DFT results

Ag3PSe3 (R3c, #161) was studied in PET-OMat-S+D3(BJ) (machine-learned potential) (remark: doubtful: it relaxed to a cell whose proportions differ from the given one's by over 8%; without LO-TO splitting), where its highest zone-center phonon equals 330 cm⁻¹.
rutile tantalum dioxide (P4_2/mnm, #136) was studied in SevenNet-0 (machine-learned potential) (remark: without LO-TO splitting), where its highest zone-center phonon equals 606 cm⁻¹.
table salt (NaCl) (Fm-3m, #225) (lattice fixed to that of NaBr) was studied in SevenNet-0 (machine-learned potential) (remark: without LO-TO splitting), where its highest zone-center phonon equals 80 cm⁻¹. Measurements on NaCl (Fm-3m) find a highest zone-centre phonon of 164 cm⁻¹ (film, far-infrared transmission).
Within BLYP, wurtzite indium(III) nitride (P6_3mc, #186) (remark: without LO-TO splitting) is found to have a highest zone-center phonon of 512 cm⁻¹. When InN (F-43m) is measured, the highest zone-centre phonon is 457 cm⁻¹ (film, Raman scattering).
ordered Sr0.5Ca0.5TiO3 (I4mm, #107) was studied in PBE (remark: without LO-TO splitting), where its highest zone-center phonon equals 820 cm⁻¹.
Within r2SCAN, AlPO4 (I-4) (-0.75% biaxial strain in the (001) plane) (remark: without LO-TO splitting) is found to have a highest zone-center phonon of 1113 cm⁻¹.
Within PBE, yttrium scandate (YScO3) (R-3c, #167) (remark: without LO-TO splitting) is found to have a highest zone-center phonon of 670 cm⁻¹.
Ga2InP3 (P3m1, #156) ((0001) plane strained biaxially by +0.5%) was studied in PBEsol (remark: without LO-TO splitting), where its highest zone-center phonon equals 367 cm⁻¹.
WMoCdBaO8 (I-4, #82) was studied in PET-OMAD-S (machine-learned potential) (remark: without LO-TO splitting), where its highest zone-center phonon equals 879 cm⁻¹.
SrCaSn2O6 (I-42m) was studied in MACE-MPA-0 (machine-learned potential) (remark: without LO-TO splitting), where its highest zone-center phonon equals 726 cm⁻¹.
Au2Ag (Immm, #71) (ε_biax = -4.5% in the (001) plane, all other strains zero) was studied in PET-OMat-S (machine-learned potential) (remark: without LO-TO splitting), where its highest zone-center phonon equals 168 cm⁻¹.
Within MACE-MPA-0 (machine-learned potential), Zn3Tl2N2Te (P6/mmm, #191) (remark: without LO-TO splitting) is found to have a highest zone-center phonon of 789 cm⁻¹.
Within GFN1-xTB (tight binding), BN (F-43m) (+3% uniaxial strain along [111]) (remark: without LO-TO splitting) is found to have a highest zone-center phonon of 1003 cm⁻¹. Measurements on unstrained BN (zinc blende (cubic), F-43m) find a highest zone-centre phonon of 1056 cm⁻¹ (Raman scattering).
Sc2InAlO6 (R3) (at 4 GPa) was studied in PBEsol (remark: without LO-TO splitting), where its highest zone-center phonon equals 662 cm⁻¹.
Within rigid-ion Morse (force field), SnSi3O8 (Cmmm) (remark: without LO-TO splitting) is found to have a highest zone-center phonon of 996 cm⁻¹.
Within PET-OMat-S (machine-learned potential), ordered PbZnS0.5Se1.5 (Pm, #6) (remark: without LO-TO splitting) is found to have a highest zone-center phonon of 245 cm⁻¹.